Calculated properties

r2SCAN0 gives Sn replacing Ge (Sn_Ge) in rutile GeO2 (site fraction 1/16) a calculated largest energy gap near the Fermi level of 4.851 eV and a calculated occupied-unoccupied gap of 4.851 eV. When undoped GeO2 (rutile, P42/mnm) is measured, the band gap is 4.68 eV (10 K, optical absorption).
DFT-HSE06 predicts that Ge replacing C (Ge_C) in dolomite-type MgSrC2O6 (site fraction 1/8) has a calculated largest energy gap near the Fermi level of 5.872 eV and a calculated occupied-unoccupied gap of 5.872 eV.
CAM-B3LYP gives Al3InMg2O8 in C2/m, No. 12 a calculated largest energy gap near the Fermi level of 8.695 eV and a calculated occupied-unoccupied gap of 8.695 eV.
DFT-HSE06 gives As substituting for Se (next to 3 Al) in a sheet of InAlSe3 (4.76% As) (remark: doubtful: a missing or small moment may come from starting with too little spin, or none) a calculated largest energy gap near the Fermi level of 2.327 eV, a net spin magnetisation per cell of 0.000 Bohr magnetons and a largest atomic spin magnetic moment of 0.000 Bohr magnetons.
rSCAN gives Sn substituting for Ga in LiAgGa2S4 in I-42m (1 in 8) a calculated largest energy gap near the Fermi level of 0.976 eV and a calculated occupied-unoccupied gap of 0.000 eV.
DFT-r2SCAN predicts that a neutral missing S atom (v_S) (site 2 of 2) in Pb7S4Se3 in C2/m, No. 12 (42 atoms per supercell) has a calculated largest energy gap near the Fermi level of 0.400 eV and a calculated occupied-unoccupied gap of 0.400 eV.
SCAN+rVV10 predicts that LaGe2NbO8 in I-4 has a calculated largest energy gap near the Fermi level of 2.990 eV and a calculated occupied-unoccupied gap of 2.990 eV.
DFT-PBEsol predicts that Al substituting for Sc in delafossite ScCuO2 in R-3m (1 in 7) has a calculated largest energy gap near the Fermi level of 2.193 eV and a calculated occupied-unoccupied gap of 2.193 eV. Experimentally, undoped ScCuO2 (3-layer polytype, R-3m) has an optical gap of 3.88 eV (powder, UV-vis absorption spectra).
DD-RSH-CAM predicts that Fe replacing Al (Fe_Al) in chalcopyrite AlCuS2 (site fraction 1/8) (remark: doubtful) has a calculated largest energy gap near the Fermi level of 2.741 eV. Experimentally, undoped AlCuS2 (chalcopyrite, I-42d) has a band gap of 3.5 eV (direct).
DFT-HSE06 predicts that a neutral missing S atom (v_S) (site 1 of 3) in Pb6S5Se in P-3m1, No. 164 (36 atoms per supercell) has a calculated largest energy gap near the Fermi level of 0.520 eV and a calculated occupied-unoccupied gap of 0.520 eV.
DFT-PBEsol gives Ba replacing La (Ba_La) in AlLaO3 in I4/mcm, No. 140 (dopant: Ba, 25%) a calculated largest energy gap near the Fermi level of 3.767 eV and a calculated occupied-unoccupied gap of 0.000 eV. When undoped AlLaO3 (amorphous) is measured, the band gap is 5.6 eV.
DFT (LDA) gives Sc4Al3N7 in R3m a calculated largest energy gap near the Fermi level of 0.235 eV and a calculated occupied-unoccupied gap of 0.235 eV.
DFT-HSE06 gives LiSr4B3N6 in Im-3m a calculated largest energy gap near the Fermi level of 3.223 eV and a calculated occupied-unoccupied gap of 3.223 eV.
DFT-HSE06 predicts that Re replacing Mn (Re_Mn) in MnRbO4 in Pnma, No. 62 (site fraction 1/4) has a calculated largest energy gap near the Fermi level of 3.699 eV and a calculated occupied-unoccupied gap of 3.699 eV.
HSEsol gives ordered Cd0.5Hg0.5S in P3m1, No. 156 a calculated largest energy gap near the Fermi level of 0.994 eV and a calculated occupied-unoccupied gap of 0.994 eV.
DFT-HSE06 gives Zr replacing Mg (Zr_Mg) in beta-Mg2Si (dopant: Zr, 3.85%) (remark: doubtful: the cells may be in different spin or electronic states, so their differences needn't come from the stated change) a calculated largest energy gap near the Fermi level of 0.777 eV. Experimentally, undoped Mg2Si (antifluorite, Fm-3m) has a band gap of 0.78 eV.
DD-PBE0 predicts that Sc replacing Gd (Sc_Gd) (site 1 of 3) in monoclinic Gd2O3 in C2/m, No. 12 (site fraction 1/12) has a calculated largest energy gap near the Fermi level of 5.447 eV, a calculated occupied-unoccupied gap of 5.447 eV, a net spin magnetisation per cell of 77 Bohr magnetons and a largest atomic spin magnetic moment of 6.923 Bohr magnetons. Experimentally, Gd2O3 (C2/m) has an optical gap of 5.1 eV (roughly, at an unstated temperature, by electron energy-loss spectroscopy, on a thinned polycrystal).
DFT-HSE06 predicts that Zn substituting for Al (site 3 of 4) in CdAl4As4S in R3m (1 in 16) has a calculated largest energy gap near the Fermi level of 1.910 eV and a calculated occupied-unoccupied gap of 0.000 eV.
MN12-SX gives Ag2BaF8 in I422, No. 97 a calculated largest energy gap near the Fermi level of 4.696 eV and a calculated occupied-unoccupied gap of 4.696 eV.
DFT-HSE06 gives In replacing Cd (In_Cd) (site 1 of 2) in Zn2Cd2S3Se in R3m, No. 160 (site fraction 1/8) a calculated largest energy gap near the Fermi level of 1.767 eV and a calculated occupied-unoccupied gap of 0.000 eV.
DFT-PBEsol predicts that Ge replacing Si (Ge_Si) in ZnCu2SiS4 in Pc, No. 7 (site fraction 1/4) has a calculated largest energy gap near the Fermi level of 1.261 eV and a calculated occupied-unoccupied gap of 1.261 eV. Experiment gives undoped ZnCu2SiS4 (phase not stated) an optical gap of 3.25 eV (300 K, unpolarized light, optical absorption).
DFT-HSE06 predicts that Cl replacing Se (Cl_Se) in La2CaSe4 in I-42d, No. 122 (site fraction 1/16) has a calculated largest energy gap near the Fermi level of 2.588 eV and a calculated occupied-unoccupied gap of 0.000 eV.
DFT-r2SCAN gives IrNaK2Cl6 in I4/m, No. 87 a calculated largest energy gap near the Fermi level of 2.093 eV and a calculated occupied-unoccupied gap of 2.093 eV.
DD-PBE0 gives Pb2NaCsBr6 in R3, No. 146 a calculated largest energy gap near the Fermi level of 3.911 eV and a calculated occupied-unoccupied gap of 3.911 eV.
DFT-r2SCAN predicts that Pb4Sn2S3Te3 in P3m1 has a calculated largest energy gap near the Fermi level of 0.361 eV and a calculated occupied-unoccupied gap of 0.361 eV.
DFT-PBEsol gives P replacing O (P_O) (site 4 of 4) in Nb2BiCsO7 in Pmc21, No. 26 (site fraction 1/28) (remark: doubtful) a calculated largest energy gap near the Fermi level of 0.808 eV.
DFT-r2SCAN predicts that SnBiAgS4 in Imma, No. 74 has a calculated largest energy gap near the Fermi level of 0.424 eV and a calculated occupied-unoccupied gap of 0.424 eV.
DFT-PBEsol gives Zn substituting for In (site 1 of 2) in ScInAlN3 in P3m1 (1 in 6) a calculated largest energy gap near the Fermi level of 1.046 eV and a calculated occupied-unoccupied gap of 0.000 eV.
DFT-r2SCAN gives a neutral Zn-on-Hg antisite in Hg2Zn3Se5 in Cm (30-atom cell) a calculated largest energy gap near the Fermi level of 0.719 eV and a calculated occupied-unoccupied gap of 0.719 eV.
DD-RSH-CAM gives N substituting for P in chalcopyrite CdGeP2 in I-42d (1 in 16) a calculated largest energy gap near the Fermi level of 1.296 eV and a calculated occupied-unoccupied gap of 1.296 eV. In experiments on undoped CdGeP2 (I-42d), the band gap is 1.8 eV.
DFT-r2SCAN predicts that Li replacing Al (Li_Al) in chalcopyrite AlAgSe2 in I-42d, No. 122 (site fraction 1/8) has a calculated largest energy gap near the Fermi level of 1.753 eV and a calculated occupied-unoccupied gap of 0.000 eV. Experiment gives undoped AlAgSe2 (I-42d) a band gap of 2.55 eV.
DFT-HSE06 gives Hf replacing Sn (Hf_Sn) in SnZnCu2S4 in I-42m, No. 121 (dopant: Hf, 20%) a calculated largest energy gap near the Fermi level of 1.513 eV and a calculated occupied-unoccupied gap of 1.513 eV.